First-principles data

Within HSE06 hybrid DFT, MoNiRu (No. 187) (constrained to the MoNiCu lattice) is found to have a total magnetic moment per atom of 0.5 Bohr magnetons per atom.
TiMnTe₄ (No. 164) was studied in HSE06 hybrid DFT, where its total magnetic moment per atom equals 0.5 Bohr magnetons per atom.
Within DFT (PBEsol), CrWPt₈Pd₂ (No. 69) is found to have a total magnetic moment per atom of 0.1 Bohr magnetons per atom.
Within DFT-LDA, Fe2CoSi (F-43m) (on the lattice of Fe2CoGe) is found to have a total magnetic moment per atom of 1.3 Bohr magnetons per atom. In the lab, unstrained Fe2CoSi (inverse Heusler Xa (Hg2CuTi type), F-43m) shows a saturation moment per atom of 1.248 μB.
Within DFT (PBEsol), PrNiC₂ (No. 38) is found to have a total magnetic moment per atom of 0.6 Bohr magnetons per atom.
Within LDA+U, LaNiO2 (P4/mmm) (-0.8% biaxial strain in the (001) plane) is found to have a total magnetic moment per atom of 0.2 Bohr magnetons per atom.
Within DFT-LDA, Zr2CuPdAl2 (C2/m) is found to have a total magnetic moment per atom of 0.0 Bohr magnetons per atom.
LaPdMnGe₂ (No. 119) (at 10 gigapascals) was studied in PBEsol+SOC, where its total magnetic moment per atom equals 0.7 Bohr magnetons per atom.
Within MVS, L12 MnNi3 (Pm-3m) (-2% uniaxial strain along [110]) is found to have a total magnetic moment per atom of 1.4 Bohr magnetons per atom. Measurements on unstrained MnNi3 (Cu3Au type (L1_2), Pm-3m) find a saturation moment per atom of 1.02 μB.
Within TM, CrGa2Se4 (P-3m1) is found to have a total magnetic moment per atom of 0.5 Bohr magnetons per atom.
VTe2 (P-3m1) (+2.4% shear strain between [1-100] and [0001]) was studied in mBEEF (remark: doubtful: the cells may be in different spin or electronic states, so their differences needn't come from the stated change), where its total magnetic moment per atom equals 0.4 Bohr magnetons per atom.
CsCl-type CoSi (Pm-3m) (-2.25% biaxial strain in the (001) plane, other dimensions held) was studied in MVS, where its total magnetic moment per atom equals 0.3 Bohr magnetons per atom.
Within PBEsol+SOC, Mn₃FeNi₂ (No. 123) ((110) biaxial strain, ε = -3%) (remark: doubtful: the cells may be in different spin or electronic states, so their differences needn't come from the stated change) is found to have a total magnetic moment per atom of 2.0 Bohr magnetons per atom.
Within HSE06 hybrid DFT, WPt₂Ni (No. 139) (constrained to the WRu₂Ni lattice) is found to have a total magnetic moment per atom of 0.0 Bohr magnetons per atom.
CrTiCN (No. 160) (at 7.5 gigapascals) was studied in rSCAN, where its total magnetic moment per atom equals 0.6 Bohr magnetons per atom.
Within HSE06 hybrid DFT, Pt₂CoIn (No. 123) (constrained to the Pt₂AuIn lattice) is found to have a total magnetic moment per atom of 0.5 Bohr magnetons per atom.